Formula  Space group  Case  Method  Remark  Mean atomic volume [Å3/atom]  lab value
In2AsSb  P-4m2  -2.25% biaxial strain in the (100) plane  r²SCAN  -  30.9  -
cubic Ga₂RuLi  #225  -  PET-OMat-S (machine-learned potential)  -  14.0  volume 14.03 Å³/atom (diffraction)
Hf2S  P63/mmc  -  DFT-LDA  -  18.4  -
orthorhombic RuIrGeSi  #31  -  PET-OMat-S (machine-learned potential)  -  14.6  -
cubic Al  #225  -2% uniaxial strain along [111]  PET-OMAD-S (machine-learned potential)  -  16.0  unstrained Al (Fm-3m): volume 16.41 Å³/atom (diffraction)
Sr2Zn4TlIn  R-3m  -  PET-OMAD-S (machine-learned potential)  -  22.1  -
cubic AlScO₃  #221  -  revTPSS  -  9.5  AlScO3 (Pnma): volume 9.30 Å³/atom (293 K, diffraction)
monoclinic AlGa₂In₃N₆  #8  -  r²SCAN  -  13.2  -
trigonal ScIn₅N₆  #157  -  PET-MAD-S 1.6 (machine-learned potential)  -  15.4  -
cubic ordered Sn₀.₈₇₅Ge₀.₁₂₅  #215  +1.5% biaxial strain in the (110) plane  GGA-PBE  -  35.8  -
hexagonal ReWS₂Se₂  #187  -1.6% biaxial strain in the (11-20) plane  PBE+D3(BJ)  -  17.6  -
monoclinic SnCl₄  #15  -  PET-OMat-S+D3(BJ) (machine-learned potential)  -  27.3  -
rhombohedral ZnGeN₂  #160  -  GGA-PBEsol  -  11.5  ZnGeN2 (Pna21): volume 11.40 Å³/atom (diffraction)
zinc blende BP  -  -  PET-MAD-S 1.6 (machine-learned potential)  -  11.7  volume 11.68 Å³/atom (diffraction)
tetragonal In₈AgCuMn₂  #89  -  MACE-MPA-0 (machine-learned potential)  -  21.5  -
HfMoSe4  P4/mmm  -  CHGNet 0.3.0 (machine-learned potential)  -  22.7  -
tetragonal SnSb  #123  -  PET-OMAD-S (machine-learned potential)  -  28.2  SnSb (Fm-3m): volume 28.79 Å³/atom (diffraction)
tetragonal Fe₂LaGeSi  #129  -  GGA-PBE  -  16.9  -
Bi3Te2Se  P3m1  -  PET-OMAD-S+D3(BJ) (machine-learned potential)  -  30.1  -
tetragonal Al₄Ce  #139  -  PET-OMat-S (machine-learned potential)  -  20.5  -
InAlN2  P3m1  -0.5% uniaxial strain along [0001]  SevenNet-l3i5 (machine-learned potential)  -  13.3  -
rhombohedral In₂Ag  #160  at 1.5 GPa  DFT-LDA  -  20.8  In2Ag (I4/mcm) at ambient pressure: volume 22.17 Å³/atom (diffraction)
L12 Cu₃Pt  -  -  GGA-PBE  -  13.0  -
orthorhombic Ti₃TaSi₄  #47  +1.5% biaxial strain in the (001) plane  r²SCAN  -  15.0  -
rhombohedral Ta₃Hf₂C₅  #166  -  RPBE  -  11.9  -
trigonal Cd₃SeTe₂  #156  -0.5% uniaxial strain along [1-100]  bond-order (force field)  -  31.7  -
B2 ZnAu  -  at 15 GPa  DFT-LDA  -  13.8  ZnAu (Pm-3m) at ambient pressure: volume 16.23 Å³/atom (diffraction)
monoclinic Sn₃Sr₂BaO₆  #5  -2.4% biaxial strain in the (001) plane  PET-OMat-S (machine-learned potential)  -  18.1  -
orthorhombic TiWO₄  #65  +1% uniaxial strain along [001]  MACE-MPA-0 (machine-learned potential)  doubtful: it relaxed to a cell whose proportions differ from the given one's by over 8%  11.6  -
InAlSb2  P-4m2  -0.75% biaxial strain in the (001) plane  DFT-LDA  -  30.9  -
rhombohedral HfSi₆C₄Ge₃  #160  -  AM05  -  14.4  -
tetragonal MnCaSb₂  #139  at 8 GPa  GGA-PBEsol  -  21.1  -